DFT results

r2SCAN gives ordered KAlSe<sub>1.5</sub>S<sub>0.5</sub> in Pm, #6 a strong optical absorption onset E<sub>onset</sub> at 10 μm⁻¹ of 4.380 eV, an optical reflectance for 589 nm light of 11.72 %, a 589 nm refractive index of 2.041, an imaginary refractive index (589 nm) of 0.000, a 193 nm refractive index of 2.611 and an imaginary refractive index (193 nm) of 1.416.

r²SCAN-L predicts that InBi in P4/nmm, #129 (uniaxial [110] strain of -2%) (remark: doubtful: the k-mesh, or the interpolation on it, may be too coarse) has a density of states N(E) averaged over approximately E<sub>F</sub> ± 0.2 eV of 0.277 states/eV per atom and an avg. Fermi velocity v<sub>F</sub> of 5.976 10⁵ m/s.

GAM gives Cd<sub>2</sub>PbSiSb<sub>4</sub> in I-42m, #121 a calculated band gap E<sub>g</sub> of 0.0 eV.

SevenNet-l3i5 (machine-learned potential) gives MgSb<sub>2</sub>O<sub>6</sub> in P-31m, #162 a volume of 12 A^3/atom. When MgSb2O6 (P42/mnm) is measured, the volume is 10.97 Å³/atom (diffraction).

r²SCANh gives Ca<sub>3</sub>AsBrCl<sub>2</sub> in P4/mmm, #123 a calculated minimum direct band gap of 2.644 eV.

PET-OMat-S (machine-learned potential) gives rhombohedral Y2CoMoO6 in R-3 (remark: not the ground state; doubtful: it relaxed to a cell whose proportions differ from the given one's by over 8%) a frequency of the lowest Γ-point optical mode (negative values denote imaginary frequencies) of -176.4 cm^-1.

HSE06 gives MoMnCl<sub>5</sub> in C2/c, #15 a largest atomic spin magnetic moment of 4.500 Bohr magnetons.

HSE06 gives NbIr<sub>2</sub>Al<sub>5</sub> in I4/mmm, #139 (at the lattice parameters of NbNi<sub>2</sub>Al<sub>5</sub>) an elastic modulus C<sub>33</sub> of 338.5 GPa, an elastic modulus C<sub>44</sub> of 143.7 GPa, a Poisson's ratio ν<sub>H</sub> in the Hill approximation of 0.246, a polycrystalline longitudinal sound velocity of 6.715 km/s, a S-wave velocity of the polycrystalline material of 3.895 km/s and a Θ<sub>D</sub> (elastic) of 536.4 K.

r2SCAN gives Ti<sub>2</sub>PtNiSi<sub>2</sub> in R3m, #160 a K<sub>0</sub> of 173 GPa.

PET-OMAD-S (machine-learned potential) gives Nb3WS6 in R3 a frequency of the lowest Γ-point optical mode (negative values denote imaginary frequencies) of 125.1 cm^-1.

PET-OMat-S (machine-learned potential) predicts that V<sub>2</sub>Co<sub>3</sub>Pd in C2, #5 has a K<sub>0</sub> of 179 GPa.

SevenNet-0 (machine-learned potential) predicts that Ca2LaBiO6 in C2/m has a G<sub>VRH</sub> of 43.72 GPa, a Young's modulus (Voigt–Reuss–Hill average) of 115.2 GPa, a Poisson's ratio ν<sub>H</sub> in the Hill approximation of 0.317, a polycrystalline longitudinal sound velocity of 5.414 km/s, a S-wave velocity of the polycrystalline material of 2.800 km/s and a Θ<sub>D</sub> (elastic) of 373.4 K.